Task: estimate the hybrid DFT (HSE06) result for Cd3ZnHg2O6 in C2/c.
Answer: calculated band gap 1.9 eV

Task: estimate the GW (G0W0 from HSE06) result for tetragonal Hf2Pd2GaBi in P-4m2.
Answer: calculated band gap 0.5 eV

Q: What does DFT-PBEsol give for Cr7S8 in C2/m (remark: not the ground state)?
A: The calculated band gap is 0.0 eV.

Q: What does PBEsol+D3 give for orthorhombic Bi2Te3 in Fdd2 (+2% biaxial strain in the (100) plane, other dimensions held)?
A: The calculated band gap is 0.4 eV.
When unstrained Bi2Te3 (rhombohedral tetradymite, R-3m) is measured, the band gap is 0.17 eV.